Calculated properties

Ba2PtNiO6 (R-3), on the lattice of Sr2PtNiO6; GGA-PBEsol; net spin moment 0.18 μ_B/atom
ZrRuSi (P-62m), +4.5% uniaxial strain along [11-20]; MACE-MPA-0 (machine-learned potential); volume per atom 16.4 A^3/atom; vs measured: unstrained ZrRuSi (P-62m): volume 15.78 Å³/atom (diffraction)